PET-OMat-S (machine-learned potential) run on TiCrN in P3m1, #156 finished: V/N = 10.9 Å3/atom
rigid-ion Morse (force field) run on zirconium orthogermanate in P4/nbm, #125 finished: V/N = 10.4 Å3/atom; vs lab value: ZrGeO4 (I41/a): volume = 10.41 Å³/atom (diffraction)